DFT results

We ran r2SCAN+U on barium iron oxide (Ba₂FeO₃) [No. 164] and found that its formation energy is -2.18 eV per atom. We ran r2SCAN on LuPb3 [Pm-3m] and found that its formation energy is -0.22 eV per atom. When GaIrSe [Pmn21] is calculated with r2SCAN, the net magnetic moment is 0.00 μB per atom. We ran PBE on Ge [No. 140] and found that its volume is 19.5 Å³ per atom. Experimentally, Ge (Fd-3m) has a volume of 22.64 Å³/atom (298 K, diffraction). When V₂O₃F [No. 63] is calculated with r2SCAN+U, the net magnetic moment is 0.00 μB per atom. When iron scandium oxide (Fe₃ScO₆) [No. 33] is calculated with r2SCAN, the volume is 11.0 Å³ per atom. We ran r2SCAN on rubidium barium gadolinium hydride (RbBaGdH₆) [No. 189] and found that its formation energy is -0.54 eV per atom. When chromium niobium oxide (CrNb₂O₆) [No. 136] is calculated with PBE, the volume is 11.3 Å³ per atom. When GdPt₂HgIn₆ intermetallic [No. 139] is calculated with r2SCAN, the shear modulus is 39 GPa and the Young's modulus is 100 GPa. We ran PBE on skutterudite Ru₄LaP₁₂ and found that its density is 5.70 g/cm³, its energy above competing phases is -23 meV/atom, its cohesive energy is 5.01 eV/atom and its states at Fermi level is 0.28 per eV per atom. We ran HSEsol on sodium gallium sulfide (NaGaS₂) [No. 122] and found that its volume is 22.4 Å³ per atom. When ThPtAl2 [Cmcm] (no spin) is calculated with r2SCAN, the density is 9.94 g/cm³, the cohesive energy is 5.64 eV/atom and the states at Fermi level is 0.255 per eV per atom. We ran PBEsol+U+V on strontium iron titanium oxide (Sr₂FeTiO₆) [No. 166] (element: Fe) and found that its mean U by linear response is 7.50 eV, its mean V to the ligands by linear response is 1.67 eV and its d share of the valence-band top by PBEsol+U+V is 0.0 %. When spodiosite-type Ca₂AsO₄Cl is calculated with G0W0@r2SCAN, before the exciton, the calculated band gap by G0W0, before the exciton is 7.46 eV. When Ho₄OsCu₃ intermetallic [No. 8] is calculated with r2SCAN, the density is 10.34 g/cm³ and the states at Fermi level is 0.649 per eV per atom. We ran r2SCAN+U on nickel tungsten oxide (NiWO₄) [No. 63] and found that its net magnetic moment is 0.00 μB per atom. We ran r2SCAN on Fe₂MnSiN₄ [No. 31] and found that its calculated band gap is 1.01 eV. When Ag₃SO₄ [No. 225] is calculated with LDA, the volume is 12.8 Å³ per atom. When lithium scandium titanium oxide (LiScTiO₄) [No. 8] is calculated with r2SCANh, the calculated least direct gap is 4.51 eV and the density is 3.60 g/cm³. We ran r2SCAN on IrScMgLiO₆ [No. 146] and found that its largest atomic moment is 1.10 μB, its magnetisation is 0.00 T and its lead of parallel spins over the best other order is -63 meV per magnetic atom. We ran r2SCAN+U on Mo₂O₄F [No. 15] and found that its formation energy is -2.12 eV per atom. When SbAsTe₂Se [No. 160] is calculated with r2SCAN+D4, the volume is 28.8 Å³ per atom. When MgIr2Sn2 [P-3m1] is calculated with r2SCAN, the bulk modulus is 140 GPa. We ran PBE on NaFe2Ge2 [I4/mmm] and found that its largest atomic moment is 1.75 μB, its magnetisation is 0.46 T, its size of the spin polarisation at Fermi level is 37 % and its lead of parallel spins over the best other order is 23 meV per magnetic atom. We ran PBEsol on Ti₃Co₂Ni₂Be₅ intermetallic [No. 12] and found that its calculated band gap is 0.00 eV. When Co2SiO4 [Pnma] is calculated with r2SCAN+U, the formation energy is -2.07 eV per atom. Measurements on it find a formation enthalpy of -1399 kJ/mol (298 K). When Sn₂SiO₄ [No. 15] is calculated with r2SCAN+U, the formation energy is -2.13 eV per atom. We ran r2SCAN+rVV10 on cesium copper oxide (Cs₄Cu₃O₄) [No. 139] and found that its volume is 24.1 Å³ per atom. When La₆CNI₃ [No. 5] is calculated with r2SCAN+rVV10, the volume is 29.0 Å³ per atom. When magnesium nickel oxide (Mg₂Ni₃O₈) [No. 166] (no spin) is calculated with r2SCAN+U, the formation energy is -1.47 eV per atom. We ran PBE on zinc telluride (ZnTe) [No. 218] and found that its volume is 27.2 Å³ per atom. Experiment gives ZnTe (F-43m) a volume of 28.22 Å³/atom (diffraction). We ran r2SCAN on Fe₃Co₆Si₃O₁₆ [No. 5] and found that its density is 5.22 g/cm³, its energy above competing phases is 50 meV/atom and its cohesive energy is 5.48 eV/atom.